Crystal & Symmetry & Case & Method & Remark & Result & experiment \\
\hline
AuAg9In2 & Cmmm & -0.8% uniaxial strain along [100] & r2SCAN meta-GGA & - & average DOS within approximately ±0.4 eV of the Fermi level 0.275 states/eV per atom; uniaxial normal stress (compression negative) -1.041 GPa & - \\
MoNbCN & R3m & - & r2SCAN meta-GGA & - & heat of formation -0.56 eV atom⁻¹ & - \\
α-CsPbI3 & Pm-3m & at 2 GPa & PET-MAD-S 1.6+D3(BJ) (machine-learned potential) & - & lowest optical-branch frequency at the BZ center (negative for an imaginary mode) 10.41 cm-1 & - \\
bct Si & I4/mmm & - & DFT (PBEsol) & - & GH 44.32 GPa; VRH Young's modulus 113.0 GPa; C11 136.7 GPa; C12 58.91 GPa; C13 45.21 GPa & Si (Fd-3m): shear modulus 66.5 GPa, Young's modulus 160 GPa (roughly) \\
CuCoNi2 & R-3m & - & DFT (PBEsol) & - & volume 10.6 Å³/atom & - \\
LiInW2O8 & P2 & - & PET-OMAD-S+D3(BJ) (machine-learned potential) & - & volume 11.4 Å³/atom & LiInW2O8 (C2/c): volume 11.47 Å³/atom (293 K, diffraction) \\
paraelectric LiTaO3 & - & at 16 GPa & r2SCAN meta-GGA & - & volume 9.8 Å³/atom & LiTaO3 (R3c) at ambient pressure: volume 10.56 Å³/atom (diffraction) \\
Mn & Im-3m & - & MACE-MPA-0 (machine-learned potential) & not the ground state & GH 77.23 GPa; VRH Young's modulus 189.3 GPa; C11 161.3 GPa; C12 91.64 GPa; C44 130.5 GPa; Poisson's ratio (Voigt–Reuss–Hill average) 0.225 & Mn (I-43m): shear modulus 76 GPa; Mn (α, complex cubic, I-43m): Young's modulus 200 GPa, Poisson's ratio 0.24 \\
AgCuCl2 & P3m1 & - & DFT-LDA & - & electron effective mass m* 0.18 m₀ & - \\
Mo3IrO8 & R-3 & -1.6% biaxial strain in the (0001) plane & DFT (PBE) & - & strain perpendicular to the (0001) plane 1.187 % & - \\
2H-AlCuO2 & P63/mmc & at 3 GPa & DFT (PBEsol) & doubtful & mh* (harmonic average over directions) 4.367 m₀ & AlCuO2 (delafossite 3R, R-3m) at ambient pressure: hole mass 0.6 m_e (single crystal, in the basal plane, 300 K, ARPES) \\
Y2CuS4 & I4/mmm & - & DFT (PBE) & - & lowest optical-branch frequency at the BZ center (negative for an imaginary mode) -96.43 cm-1 & - \\
Ac2ZnSn & Fm-3m & +0.5% biaxial strain in the (001) plane & DFT (PBEsol) & - & volume 30.9 Å³/atom & - \\
ZrTa5C6 & P2/m & -2% biaxial strain in the (001) plane & WC & - & average DOS within approximately ±0.4 eV of the Fermi level 0.308 states/eV per atom & - \\
2H-SiC & P63mc & - & DFT (PBE) & - & K0 215 GPa & SiC (3C zinc blende, F-43m): bulk modulus 237 GPa (powder XRD in diamond anvil cell) \\
Ga5AlP4As2 & P3m1 & - & r2SCAN meta-GGA & - & mh* (harmonic average over directions) 0.215 m₀ & - \\
HfZrO4 & P-4m2 & at 3 GPa & DFT (PBEsol) & - & volume 10.8 Å³/atom & - \\
WMo3S8 & Cm & +1% uniaxial strain along [001] & PBE+D3(BJ) & - & strain energy per atom 1.162 meV/atom; uniaxial normal stress (compression negative) 2.145 GPa & - \\
Pd3Ag3Sn2 & Pmm2 & -2.4% biaxial strain in the (100) plane & r2SCAN meta-GGA & - & theoretical bandgap energy 0.00 eV & - \\
Rb4Ni3ZnF12 & Im-3m & - & PBE+U & - & heat of formation -2.68 eV atom⁻¹ & - \\
NiCuAl & P3m1 & +3.6% biaxial strain in the (10-10) plane & DFT (PBE) & - & volume 13.0 Å³/atom & - \\
NiVNb2O8 & Cm & - & r2SCAN meta-GGA & - & net magnetization 0.08 Bohr magnetons per atom & - \\
TaWTe4 & - & sheet, -1.5% biaxial strain in its plane & DFT (PBEsol) & - & electron work function 4.85 eV & - \\
TiTaSi4 & F222 & +4.5% uniaxial strain along [100] & DFT (PBEsol) & - & volume 14.5 Å³/atom & - \\